{"formula": "Tl₁₁Nb₃O₁₂(TeO₃)", "sg": "R3", "xc": "DFT-HSE06", "computed Eg [eV]": 3.28}
{"formula": "CaGe₂S₂", "sg": "P-3m1", "xc": "DFT-PBEsol", "atomic volume [Å^3/atom]": 24.1}
{"formula": "TaCrB2", "sg": "Amm2", "xc": "DFT-r2SCAN", "theoretical density [g/cm3]": 10.77, "energy above the lowest-energy combination of other phases [meV atom⁻¹]": 80, "cohesive energy [eV per atom]": 6.53, "total density of states (TDOS) at EF [per eV per atom]": 0.52}
{"formula": "bismuth vanadium oxide Bi₅V₃O₁₅", "sg": "P1", "xc": "r²SCAN+U", "formation energy from the elements [eV per atom]": -1.89}
{"formula": "half-Heusler ScPtSb", "sg": "F-43m", "xc": "Meep, on r²SCAN+rVV10 with the gap of HSE06", "wire-grid PER at 248 nm [dB]": 33.2, "optical transmission through the wire-grid polarizer (WGP) at 248 nm [%]": 44}
{"formula": "thallium strontium lanthanum oxide TlSr₂LaO₄", "sg": "P4/mmm", "xc": "DFT-r2SCAN", "net spin moment [μ_B/atom]": 0.00}
{"formula": "magnesium molybdenum oxide MgMoO₄", "sg": "P2₁/m", "xc": "r²SCAN+U", "net spin moment [μ_B/atom]": 0.00}
{"formula": "lutetium yttrium oxide Lu₃YO₆", "sg": "Ia-3", "case": "temperature: 300", "xc": "DFT-r2SCAN", "lattice contribution to the c-axis thermal conductivity at 300 K from Boltzmann transport theory at the r2SCAN level [W/m-K]": 12.72}
{"formula": "epsilon-Cu₃Sb (001)", "xc": "DFT-r2SCAN", "vacuum work function [eV]": 4.56}
{"formula": "Ga₆O₃N₄", "sg": "Imm2", "xc": "DFT-r2SCAN", "formation energy from the elements [eV per atom]": -1.14}
{"formula": "aluminum niobium oxide AlNbO₄", "sg": "I4₁md", "case": "temperature: 300", "xc": "Boltzmann equation in r²SCAN", "Tr(κL)/3 at 300 K from DFT (r2SCAN) and the Boltzmann transport equation [W/m-K]": 6.64, "lattice thermal conductivity along the least conductive direction at 300 K (r2SCAN) [W/m-K]": 5.50, "κL,max/κL,min at 300 K (r2SCAN, BTE)": 1.30, "mean relative phonon linewidth at 300 K (BTE, r2SCAN) [%]": 3.29, "fractional contribution of intermode tunnelling to κph at T = 300 K from the phonon Boltzmann equation in r2SCAN [%]": 10.12, "experiment": "AlNbO4 (C2/m): thermal conductivity 2 W/(m K) (polycrystal, 90.6% dense, 298 K, laser flash with DSC heat capacity)"}
{"formula": "HfZr2TiPt4", "sg": "Pm", "xc": "DFT-r2SCAN", "theoretical density [g/cm3]": 13.48, "energy above the lowest-energy combination of other phases [meV atom⁻¹]": 20, "cohesive energy [eV per atom]": 6.78, "total density of states (TDOS) at EF [per eV per atom]": 0.44}
{"formula": "V₇Si₂N₁₀", "sg": "P6₃/mmc", "xc": "DFT-r2SCAN", "remark": "the magnetic order is undecided", "net spin moment [μ_B/atom]": 0.03}
{"formula": "lanthanum aluminum oxide La₂AlO₄", "sg": "I4/mmm", "case": "(101) face", "xc": "DFT-r2SCAN", "surface energy per unit area [J/m²]": 1.07}
{"formula": "SiSe₂", "sg": "I-42d", "xc": "HSE06 with spin-orbit coupling", "offset of the lowest direct bandgap above the fundamental bandgap (HSE06 hybrid functional with spin–orbit interaction) [eV]": 0.06, "Eg(HSE06) − Eg(HSE06+SOC) [eV]": 0.07}
{"formula": "aluminum chromium niobium oxide AlCr₂Nb₃O₁₂", "sg": "P2/c", "xc": "DFT-r2SCAN", "theoretical density [g/cm3]": 5.32, "energy above the lowest-energy combination of other phases [meV atom⁻¹]": 6, "cohesive energy [eV per atom]": 6.39}